DFT results

We ran PBE+D3(BJ) on the neutral sodium self-interstitial (Na(i)) in sodium selenate (Na2SeO4) (Fddd) (simulation box of 28 atoms) and found that its calculated gap between filled and empty levels is 0.623 eV. When a 2D sheet of α-germanium selenide (Pnma) (number of layers: 3) is calculated with HSE06@PBE, the electron affinity is 3.43 eV. Experimentally, GeSe (Pnma) has an electron affinity of 4.27 eV (ionisation energy less the band gap). We ran WC on tantalum at the zirconium position (Ta(Zr)) in HfZr2Ti2N5 (C2/m) (25% Ta-doped) and found that its density of states within about 0.4 eV of the Fermi level is 0.403 states/eV per atom. When the neutral carbon vacancy (V(C)) (site 5 of 5) in Al4HfZrC5 (R3m) (33-atom supercell, elemental reference states) is calculated with DFT-PBE (remark: doubtful: it includes the strain energy of another functional's geometry), the defect formation energy is 0.39 eV. When the (1 1 0) surface of zinc blende cadmium oxide (3.6 Å slab) is calculated with DFT-PBE, the ionization energy is 5.67 eV. When AlIn2Ga9Se3S9 (P31m) is calculated with MACE-MPA-0+D3(BJ) (machine-learned potential), the energy of formation is -0.68 eV/atom. We ran DFT-PBEsol on the (0 1 0) surface of NbW3 (Cmmm) (6.8 Å slab) and found that its surface energy is 3.43 J/m2. We ran DFT-PBEsol on the (0 0 1) surface of Nb3CN2 (Immm) (4.7 Å slab) and found that its surface energy is 2.27 J/m2.